First-principles data

BaZnGa [P4/nmm] | DFT (PBEsol) (remark: without LO-TO splitting) | maximum zone-center phonon frequency (no LO-TO splitting) 170 1/cm
CsNO3 [Pmmn] | r2SCAN meta-GGA (remark: without LO-TO splitting) | maximum zone-center phonon frequency (no LO-TO splitting) 1410 1/cm
Ta2Si [I4/mcm] | r2SCAN meta-GGA (remark: without LO-TO splitting) | maximum zone-center phonon frequency (no LO-TO splitting) 437 1/cm
KLiMgTe2 [I-4m2] | DFT (PBEsol) (remark: without LO-TO splitting) | maximum zone-center phonon frequency (no LO-TO splitting) 324 1/cm
Ba2Au2Sn [Immm], biaxial ε∥ = -1.5%, (100) plane | HSE06 hybrid DFT (remark: without LO-TO splitting) | maximum zone-center phonon frequency (no LO-TO splitting) 109 1/cm
AuSbS2 [Cm] | PET-MAD-S 1.6+D3(BJ) (machine-learned potential) (remark: without LO-TO splitting) | maximum zone-center phonon frequency (no LO-TO splitting) 336 1/cm
InB3Sb2As2 [Amm2] | DFT (PBEsol) (remark: without LO-TO splitting) | maximum zone-center phonon frequency (no LO-TO splitting) 593 1/cm
CaMnF6 [R-3], -1.5% uniaxial strain along [0001] | DFT (PBEsol) (remark: without LO-TO splitting) | maximum zone-center phonon frequency (no LO-TO splitting) 630 1/cm
KAgC2 [P4/mmm] | HSE06 hybrid DFT (remark: without LO-TO splitting) | maximum zone-center phonon frequency (no LO-TO splitting) 2052 1/cm [lab value: highest zone-centre phonon = 1963 cm⁻¹ (Raman)]
LiZrRhSi [F-43m] | DFT-LDA (remark: without LO-TO splitting) | maximum zone-center phonon frequency (no LO-TO splitting) 432 1/cm
K2PtSb2 [Cmcm] | DFT (PBEsol) (remark: without LO-TO splitting) | maximum zone-center phonon frequency (no LO-TO splitting) 209 1/cm
Ca3Al2As4 [C2/c], biaxial ε∥ = -2.4%, (010) plane | DFT (PBEsol) (remark: without LO-TO splitting) | maximum zone-center phonon frequency (no LO-TO splitting) 376 1/cm
anduoite (RuAs2), uniaxially strained by +2% along [001] | r2SCAN meta-GGA (remark: without LO-TO splitting) | maximum zone-center phonon frequency (no LO-TO splitting) 301 1/cm
ScGaAlN3 [Imm2] | DFT (PBEsol) (remark: without LO-TO splitting) | maximum zone-center phonon frequency (no LO-TO splitting) 633 1/cm
CuNbO3 [R-3] | MACE-MPA-0 (machine-learned potential) (remark: without LO-TO splitting) | maximum zone-center phonon frequency (no LO-TO splitting) 674 1/cm
CClN [Pmmn], at 1.5 GPa | rVV10 (remark: without LO-TO splitting) | maximum zone-center phonon frequency (no LO-TO splitting) 2222 1/cm [lab value: CClN (Pmmn) at ambient pressure: highest zone-centre phonon = 2210 cm⁻¹ (polycrystal, 78 K, Raman)]
Hf3TaN [Pm-3m] | DFT (PBEsol) (remark: without LO-TO splitting) | maximum zone-center phonon frequency (no LO-TO splitting) 543 1/cm
ordered Si0.125Ge0.875 [P-4m2], under 8 GPa | PET-MAD-S 1.6 (machine-learned potential) (remark: without LO-TO splitting) | maximum zone-center phonon frequency (no LO-TO splitting) 435 1/cm
SnGe4C [I-4m2], at 1 GPa | DFT (PBEsol) (remark: without LO-TO splitting) | maximum zone-center phonon frequency (no LO-TO splitting) 470 1/cm
ZrWMo2 [Fm-3m] | DFT (PBEsol) (remark: without LO-TO splitting) | maximum zone-center phonon frequency (no LO-TO splitting) 254 1/cm
spinel MgAl2Se4 | MACE-MPA-0 (machine-learned potential) (remark: without LO-TO splitting) | maximum zone-center phonon frequency (no LO-TO splitting) 358 1/cm
AgLiHgSiSe4 [I-4] | r2SCAN meta-GGA (remark: without LO-TO splitting) | maximum zone-center phonon frequency (no LO-TO splitting) 421 1/cm
ScSbSe [P4/nmm] | DFT (PBEsol) (remark: without LO-TO splitting) | maximum zone-center phonon frequency (no LO-TO splitting) 256 1/cm
kotulskite (PdTe) [P63/mmc] | optB88-vdW (remark: without LO-TO splitting) | maximum zone-center phonon frequency (no LO-TO splitting) 155 1/cm